| crystal | symmetry | system | method | remark | theoretical band gap Eg [eV] | measured |
|---|---|---|---|---|---|---|
| NiPt7GeSi7 | Pm | uniaxial strain ∥ [010]: +2.4% | r²SCAN+rVV10 | - | 0.0 | - |
| rhombohedral BiFeO3 | R3c | +2.4% biaxial strain in the (0001) plane | mBJ | - | 2.3 | - |
| FeBr3 | R-3 | biaxial ε∥ = +1.2%, (0001) plane | HSE03 | - | 2.0 | - |
| chalcopyrite TlCuSe2 | - | biaxial ε∥ = -0.75%, (001) plane | HSE06 | - | 0.0 | - |
| ZnMnCl2Br2 | C2/m | keeping the MnNiCl2Br2 lattice | PBE | - | 1.5 | - |
| Ga3NAs2 | P3m1 | - | PBEsol | - | 0.0 | - |
| HfSiC2 | R3m | - | HSE06+D3(BJ)-ATM | - | 2.0 | - |
| YAlO3 | R32 | at 4 GPa | HSE06 | - | 5.9 | - |
| Hf3SSe5 | R3 | (0001) biaxial strain, ε∥ = +1%, ε⊥ = 0 | optB88-vdW | - | 0.8 | - |
| ilmenite-type SnMnO3 | - | +0.75% shear deformation between [11-20] and [0001] | r²SCAN | not the ground state | 0.5 | - |
| SnO | - | isolated sheet | LDA | - | 3.0 | - |
| Ta3SbO10 | Pm | - | HSE06@PBE | - | 2.6 | - |
| CrBr2 | P42/mnm | - | LDA | - | 0.0 | - |
| tetragonal TiBaO3 | P4mm | biaxial ε∥ = +0.5%, (100) plane | r²SCAN | - | 2.2 | unstrained TiBaO3 (tetragonal, P4mm): band gap 3.2 eV (approximate) |
| NiPtSi | F-43m | - | WC | - | 0.0 | NiPtSi (P-62m): band gap 0 eV (metallic, no gap) |
| KIO3 | P1 | - | HSE06@PBE | - | 4.0 | optical gap 4.02 eV (single crystal, 298 K, optical absorption edge) |
| AlGaO3 | R3c | - | HSE06@PBE | - | 5.7 | AlGaO3 (alloy, R-3c): band gap 6.45 eV (film, XPS energy-loss onset) |
| hexagonal LaCl3 | - | - | HSE06 | - | 5.7 | band gap 7.0 eV |
| ordered W0.5Mo0.5N | P3m1 | uniaxial strain ∥ [11-20]: -0.5% | RPBE | - | 0.0 | - |
| NbYBe2Si2 | P-3m1 | biaxial ε∥ = +2%, (0001) plane | PBEsol | - | 0.0 | - |
| BiAs3Se2Te4 | Cm | on the lattice of BiSb3Se2Te4 | PBE+D3(BJ) | doubtful: the gap is so narrow that the bands may be crossed or inverted | 0.1 | - |
| Nb2Ti2HfN5 | R3m | uniaxial strain ∥ [11-20]: -3% | PBEsol | - | 0.0 | - |
| Y4Sb2Te3 | P-43m | - | revPBE | - | 0.2 | - |
| Ni2CaP2 | I4/mmm | uniaxial strain ∥ [001]: +2.4% | PBEsol | - | 0.0 | - |
| Ti | Fm-3m | at 2 GPa | PBEsol | - | 0.0 | Ti (P63/mmc) at ambient pressure: band gap 0 eV (a metal, no gap) |
| InCo3N | Pm-3m | uniaxial strain ∥ [111]: +1% | PBE | - | 0.0 | - |
| InTe | P63/mmc | at 2 GPa | GLLB-SC | - | 0.4 | InTe (P63/mmc): band gap 1.8 eV (film, 2 layers, scanning tunnelling spectroscopy) |
| Sb6STe8 | - | isolated sheet, biaxial in-plane strain ε = +0.8% | TPSS | - | 0.6 | - |
| C | Fd-3m | - | PBE0 | - | 6.1 | band gap 5.48 eV (diamond, CVD) |
| VNbHf2Si4 | Pmmm | - | LDA | - | 0.0 | - |
| TiSiC2 | P63mc | keeping the TaSiC2 lattice | PBE | - | 0.7 | - |
| PdPtGeSi | Pm | uniaxial strain ∥ [100]: -3% | LDA | - | 0.0 | - |